{"compound": "TiMo", "space_group": "Cmmm", "method": "PW91", "electronic density of states at the Fermi level N(EF) [states/eV per atom]": 1.199, "Fermi-surface average of vF [10⁵ m/s]": 4.382}
{"compound": "Fe₃PtNi₂", "space_group": "C2/m", "method": "EAM (force field)", "remark": "without LO-TO splitting", "highest phonon wavenumber at q = 0 (without LO–TO splitting) [1/cm]": 285}
{"compound": "2H-SiC", "space_group": "P63mc", "method": "SevenNet-l3i5 (machine-learned potential)", "atomic volume [Å3/atom]": 10.5, "measured": "volume 10.34 Å³/atom (diffraction)"}
{"compound": "SnSSe", "space_group": "Cm", "system": "sheet, 2 layers", "method": "PBE+rVV10L", "theoretical bandgap [eV]": 0.81, "measured": "SnSSe (alloy, P-3m1): band gap 1.59 eV (nanostructure, diffuse reflectance)"}
{"compound": "(1 0 0) PtNiGe surface", "space_group": "Pmmn", "system": "5.6 Å thin film", "method": "PBEsol", "density of electronic states g(E) within roughly 0.2 eV on either side of the Fermi level [states/eV per atom]": 0.579}
{"compound": "Zr2CN", "space_group": "Pmmm", "system": "O substituting for N, under +3% of biaxial strain in the (100) plane ({110} on the underlying cubic axes), 1 in 8", "method": "PBEsol", "ΔE_sub [eV]": -1.76}
{"compound": "RuCoNiPt₂Al₅", "space_group": "Amm2", "method": "PET-OMat-S (machine-learned potential)", "shear modulus (VRH average) [GPa]": 65.42, "polycrystalline Young's modulus (Hill) [GPa]": 174.7, "maximum zone-centre phonon frequency ω_max of the modelled cell [1/cm]": 354.6, "mixing enthalpy with respect to Amm2 RuCoNi₃Al₅ and Amm2 RuCoPt₃Al₅ [meV atom⁻¹]": -1.202, "Poisson's ratio (Hill)": 0.336, "longitudinal wave speed cL in a polycrystal [km s⁻¹]": 5.345}
{"compound": "Hf₂Ti₃CN₄", "space_group": "R3̄m", "system": "B-on-N substitution (next to 3 Hf and 3 Ti), 25% B doping", "method": "PBEsol", "density of electronic states g(E) within roughly 0.4 eV on either side of the Fermi level [states/eV per atom]": 0.352}
{"compound": "(101̄0) Cd₆Te₅Se surface", "space_group": "P31m", "system": "13.9 Å thin film", "method": "PBEsol", "remark": "doubtful: it includes the strain energy of another functional's geometry", "E_surf [J/m2]": 0.24}
{"compound": "bct C", "space_group": "I4/mmm", "method": "PET-OMat-S (machine-learned potential)", "maximum zone-centre phonon frequency ω_max of the modelled cell [1/cm]": 1322}
{"compound": "AlBNSb", "space_group": "R3m", "system": "Zn-on-Al substitution, 14.3% Zn doping", "method": "r²SCAN", "density of electronic states g(E) within roughly 0.4 eV on either side of the Fermi level [states/eV per atom]": 0.090}
{"compound": "Ga₃Al₂AsSb₄", "space_group": "Cm", "method": "LDA", "remark": "doubtful: it includes the strain energy of another functional's geometry", "formation energy from the elements [eV/atom]": -0.19}
{"compound": "Li₃Au₂F₅", "space_group": "Immm", "method": "PBE", "density of electronic states g(E) within roughly 0.4 eV on either side of the Fermi level [states/eV per atom]": 0.238}
{"compound": "Co₂AlSi₂", "space_group": "P3̄m1", "method": "PBE", "formation energy from the elements [eV/atom]": -0.52}
{"compound": "YNbB4", "space_group": "Pmmm", "system": "Hf substituting for Nb, 1 in 4", "method": "optB88-vdW", "density of electronic states g(E) within roughly 0.4 eV on either side of the Fermi level [states/eV per atom]": 0.140}
{"compound": "MnCo2Ge", "space_group": "Fm-3m", "system": "V substituting for Mn, 25% V", "method": "PBEsol", "a-axis length [angstrom]": 5.667, "average nearest-neighbor distance at the 8-coordinate dopant site [angstrom]": 2.432, "volumetric strain based on volume per atom [%]": 0.810}